{"formula": "ordered W0.5Mo0.5S2", "sg": "Pm", "case": "+0.75% isotropic strain within the (001) plane", "xc": "GFN1-xTB (tight binding)", "cell volume per atom [Å³ per atom]": 17}
{"formula": "ordered Sc0.5Al0.5N", "sg": "P-4m2", "xc": "PET-OMat-S (machine-learned potential)", "cell volume per atom [Å³ per atom]": 13}
{"formula": "MoB", "sg": "I41/amd", "case": "+2% uniaxial strain along [100]", "xc": "PBEsol", "cell volume per atom [Å³ per atom]": 10, "observed": "unstrained MoB (I41/amd): volume 10.23 Å³/atom (diffraction)"}
{"formula": "Sr2OI2", "sg": "Cmmm", "xc": "MACE-MPA-0+D3(BJ) (machine-learned potential)", "cell volume per atom [Å³ per atom]": 29, "observed": "Sr2OI2 (Ibam): volume 31.09 Å³/atom (173 K, diffraction)"}
{"formula": "rock-salt TaC", "case": "-1% isotropic strain within the (001) plane", "xc": "PBE", "cell volume per atom [Å³ per atom]": 11, "observed": "unstrained TaC (Fm-3m): volume 11.04 Å³/atom (diffraction)"}
{"formula": "AuBr", "sg": "P42/ncm", "case": "-2.25% uniaxial strain along [100]", "xc": "PBE+D3(BJ)", "cell volume per atom [Å³ per atom]": 27, "observed": "unstrained AuBr (P42/ncm): volume 28.02 Å³/atom (diffraction)"}
{"formula": "TiGeO4", "sg": "P63mc", "xc": "rigid-ion Morse (force field)", "cell volume per atom [Å³ per atom]": 22}
{"formula": "PbZnSSe", "sg": "Pmm2", "xc": "PBEsol", "cell volume per atom [Å³ per atom]": 25}
{"formula": "PbIrAs2", "sg": "R3m", "case": "at p = 4 GPa", "xc": "BLYP", "cell volume per atom [Å³ per atom]": 27}
{"formula": "SnO2", "sg": "P3221", "xc": "PET-OMat-S (machine-learned potential)", "cell volume per atom [Å³ per atom]": 18, "observed": "SnO2 (P42/mnm): volume 11.92 Å³/atom (diffraction)"}
{"formula": "delta-AuSn", "sg": "P63/mmc", "case": "+1% axial strain in the [11-20] direction", "xc": "PBEsol", "cell volume per atom [Å³ per atom]": 23, "observed": "unstrained AuSn (P63/mmc): volume 22.35 Å³/atom (diffraction)"}
{"formula": "MgPt2In3", "sg": "R3m", "xc": "WC", "cell volume per atom [Å³ per atom]": 21}
{"formula": "ordered AlAs0.75P0.25", "sg": "P-43m", "xc": "PET-OMAD-S (machine-learned potential)", "cell volume per atom [Å³ per atom]": 22}
{"formula": "ordered NbAs0.25P0.75", "sg": "Fdd2", "xc": "PBE", "cell volume per atom [Å³ per atom]": 17}
{"formula": "NaHZnP2O7", "sg": "P-1", "case": "-1.5% axial strain in the [100] direction", "xc": "PBE", "cell volume per atom [Å³ per atom]": 11, "observed": "unstrained NaHZnP2O7 (P-1): volume 10.75 Å³/atom (diffraction)"}
{"formula": "Hf5C4N", "sg": "R-3m", "case": "+3.6% isotropic strain within the (0001) plane", "xc": "r²SCAN", "cell volume per atom [Å³ per atom]": 13}
{"formula": "ordered W0.6Mo0.4N", "sg": "Cm", "xc": "PBEsol", "cell volume per atom [Å³ per atom]": 10}
{"formula": "cubic perovskite BaRuO3", "sg": "Pm-3m", "xc": "CHGNet 0.3.0 (machine-learned potential)", "cell volume per atom [Å³ per atom]": 13, "observed": "BaRuO3 (R-3m): volume 13.78 Å³/atom (diffraction)"}
{"formula": "KLaHf2O6", "sg": "Pmm2", "xc": "PBE", "cell volume per atom [Å³ per atom]": 14}
{"formula": "AuIn4", "sg": "C2/m", "case": "+0.8% axial strain in the [010] direction", "xc": "PET-OMat-S (machine-learned potential)", "cell volume per atom [Å³ per atom]": 26}
{"formula": "GaAl6NAs6", "sg": "Cm", "xc": "PBEsol", "cell volume per atom [Å³ per atom]": 21}
{"formula": "La2ScAlO6", "sg": "I4/m", "case": "at p = 4 GPa", "xc": "PET-OMAD-S (machine-learned potential)", "cell volume per atom [Å³ per atom]": 12}
{"formula": "Co3Ni4Ag", "sg": "P2/m", "xc": "EAM (force field)", "cell volume per atom [Å³ per atom]": 12}
{"formula": "AlTaO4", "sg": "Cmmm", "xc": "r²SCAN", "cell volume per atom [Å³ per atom]": 10, "observed": "AlTaO4 (C2/m): volume 11.73 Å³/atom (diffraction)"}